compound  space group  measured  theory  volume [Å³ per atom]
wurtzite cadmium monosulfide  -  volume = 25.12 Å³/atom (diffraction)  Stillinger-Weber (force field)  24.8
LaSbTe  P4/nmm  -  PET-OMAD-S (machine-learned potential)  31.0
PdPt$_{3}$Ge$_{2}$Si$_{2}$  Pm  -  GGA-PBEsol  15.5
HgCdSeS  Pmm2  -  Stillinger-Weber (force field)  26.4
Cs$_{3}$BiSbBr$_{9}$  P3m1  -  GGA-PBEsol  37.4
Al$_{3}$BNP$_{3}$  Amm2  -  GGA-PBEsol  15.4
MoW$_{2}$GeSi$_{5}$  Cm  -  PET-OMAD-S (machine-learned potential)  13.6
VGe$_{2}$Sb  R3m  -  GGA-PBEsol  19.1
NbWS$_{2}$Se$_{2}$  Cm  -  PBE+D3(BJ)  18.9
Ga4P3N  P-43m  -  GGA-PBE  18.3
plumbous bromide  Cmce  PbBr2 (Pnma): volume = 30.32 Å³/atom (diffraction)  r2SCAN+rVV10  36.0
wolfram  -  volume = 15.85 Å³/atom (diffraction)  PET-OMat-S (machine-learned potential)  16.2
ZrPtSiGe  Pmm2  -  LDA  16.4
SnSiGe8C2  Cm  -  PET-OMat-S (machine-learned potential)  20.1
La$_{2}$Ni$_{4}$Si$_{3}$Ge  Amm2  -  GGA-PBE  16.9
Sn3Ge3Se3TeS2  Amm2  -  GGA-PBEsol  24.1
MnCoP  P-62m  MnCoP (Pnma): volume = 11.64 Å³/atom (diffraction)  GGA-PBE  11.3
Al5InGa2P2As6  Pm  -  GFN1-xTB (tight binding)  22.4
In$_{3}$PAs$_{2}$  P3m1  -  PET-OMAD-S (machine-learned potential)  27.3
barium tungsten oxide  I4$_{1}$/amd  -  PET-OMat-S (machine-learned potential)  20.3
HfSTe  P3m1  -  PBE+D3(BJ)  25.1
Sn$_{2}$GeSe$_{6}$  C2/m  -  SevenNet-0+D3(BJ) (machine-learned potential)  24.7
Ti3Cr3S  Cm  -  LDA  13.2
ScInGa$_{2}$Al$_{4}$O$_{12}$  Pm  -  MACE-MPA-0 (machine-learned potential)  10.9
bct carbon  I4/mmm  C (Fd-3m): volume = 5.67 Å³/atom (323 K, diffraction)  LDA  5.8
SnSiO$_{4}$  P$\bar{4}$2$_{1}$m  -  GGA-PBE  10.4
Sn$_{2}$Ge$_{2}$SeTe$_{3}$  Cm  -  GGA-PBE  29.6
TiNb3Li4  Im-3m  -  SevenNet-0 (machine-learned potential)  14.9
GaAl$_{2}$P$_{2}$As  Imm2  -  GFN1-xTB (tight binding)  21.9
Ta$_{2}$Mo  Fmmm  -  r²SCAN  17.2
MgZnO$_{2}$  P4/mmm  -  GGA-PBE  9.9
AgNiIn$_{4}$  I422  -  GGA-PBE  21.3